First-principles data

Crystal  Symmetry  System  experiment  Method  Remark  Result
Rh2Co2NiPtAl6  Imm2  -  -  r²SCAN  -  density of states within about 0.4 eV of the Fermi level 0.310 states/eV per atom; spin polarisation near the Fermi level 20.24 %; largest spin moment on one atom 1.184 μB
PbCdSSe  R3m  (11-20) surface, 4.0 Å film  -  r²SCAN  -  ionization potential 5.34 eV
CaMgSi (calcium magnesium silicide)  Pnma  (010) surface plane, thickness t = 8.8 Å  -  PBEsol  -  surface energy 1.07 J/m²
PdSn4  Ccce  -  -  r²SCAN  -  density of states within about 0.2 eV of the Fermi level 0.322 states/eV per atom
CdI2-type GeI2  P-3m1  sheet, 2 layers  -  PBE  doubtful  hole mass (harmonic mean over directions) 1.366 m_e
CdGa2S4 (cadmium thiogallate)  Ama2  -  -  LDA  doubtful: it includes the strain energy of another functional's geometry  energy of formation -0.71 eV per atom
ordered InP0.75Sb0.25  I-42m  -  -  r²SCAN  doubtful: it includes the strain energy of another functional's geometry  energy of formation -0.32 eV per atom
Sn3Ge3P5N3  P-6  -  -  PBE  doubtful: it includes the strain energy of another functional's geometry  energy of formation 0.41 eV per atom
CrBr3  -  sheet  -  WC  doubtful: it includes the strain energy of another functional's geometry  energy of formation -0.94 eV per atom
chalcopyrite zinc silicon arsenide  -  neutral missing As atom (VAs), 32-atom cell, μi = μi(pure element)  -  SevenNet-0 (machine-learned potential)  -  defect formation energy 2.16 eV
(11-20) NaSnS2 surface  R-3m  thickness t = 5.8 Å  -  PBEsol  -  surface energy 0.40 J/m²
Cd3Se2Te  P3m1  Sb substituting for Se (site 1 of 4), 8.33% Sb  -  PBEsol  doubtful: the moment doesn't fit the electron count, so bands are partly filled on this k-mesh  net spin moment of the cell 0.530 μB; largest spin moment on one atom 0.069 μB
CoSn2 (cobalt distannide)  I4/mcm  -  -  RPBE  -  density of states within about 0.4 eV of the Fermi level 0.543 states/eV per atom
(010) InGa2P3 surface  Imm2  thickness t = 17.7 Å  -  PBE  -  electron affinity 4.25 eV
ZrN (zirconium mononitride)  P63/mmc  (10-10) surface plane, thickness t = 11.0 Å  -  PBE  doubtful: it includes the strain energy of another functional's geometry  surface energy 2.06 J/m²
(10-10) VTaC2 surface  R-3m  thickness t = 3.5 Å  -  LDA  -  density of states within about 0.2 eV of the Fermi level 0.587 states/eV per atom
(010) ordered Zr0.5Ti0.5Si surface  P21/m  thickness t = 7.4 Å  -  PBE  -  density of states within about 0.2 eV of the Fermi level 0.587 states/eV per atom
HZn2PO5  P-1  -  volume 10.82 Å³/atom (diffraction)  r²SCAN  -  volume 10.8 Å³ per atom
TiCu  P4/nmm  neutral Ti-on-Cu antisite, under -1.5% of biaxial strain in the (001) plane, 32-atom cell, Cu-rich  -  PET-MAD-S 1.6 (machine-learned potential)  -  defect formation energy 1.48 eV
ordered InTe0.5Se0.5  P63mc  2D sheet, 1-layer  -  LDA  -  hole mass (harmonic mean over directions) 0.213 m_e
(010) AgCuSnSe3 surface  Cm  thickness t = 4.1 Å  -  PBE  -  electron affinity 4.47 eV
Co6Pd  C2/m  -  -  MEAM (force field)  -  bulk modulus 235 GPa
Ca8SCl15  Cm  distant pair  -  HSE06+D3(BJ)  -  theoretical widest gap near the Fermi level 3.634 eV; theoretical gap between filled and empty levels 1.793 eV; net spin moment of the cell 2 μB; largest spin moment on one atom 0.507 μB
(11-20) CoAg surface  R-3m  thickness t = 5.4 Å  -  PBE  -  work function 4.23 eV
Y2Sc5N7  C2/m  -  -  PBEsol  -  energy of formation -1.98 eV per atom
Ag  R-3m  (11-20) surface, 5.7 Å film  bulk Ag (Fm-3m): band gap 0 eV (a metal, no gap)  WC  -  theoretical band gap 0.00 eV
MgZnSn4O10  Amm2  In substituting for Sn (site 1 of 2), 1 in 12  -  MACE-MPA-0 (machine-learned potential)  -  substitution energy 0.76 eV
(010) PtPdSe2S2 surface  P21/c  thickness t = 5.6 Å  -  r²SCAN  -  electron affinity 4.94 eV
wurtzite AlSb  P63mc  (11-20) surface, 13.1 Å film  -  r²SCAN  doubtful: it includes the strain energy of another functional's geometry  surface energy 0.59 J/m²
BiInAsSb  R3m  neutral antisite As on the Bi sublattice (AsBi), simulation box of 28 atoms  -  PBEsol  -  mean outward shift of the defect site's first shell of neighbours -0.221 Å; largest shift of a host atom 0.259 Å
(111) L12 MnZn3 surface  Pm-3m  thickness t = 8.8 Å  -  PBE  not the ground state  density of states within about 0.2 eV of the Fermi level 0.569 states/eV per atom; largest spin moment on one atom 3.622 μB
Pt2SSe3  Pm  sheet, 1 layer  -  PBE  doubtful  ionization potential 5.96 eV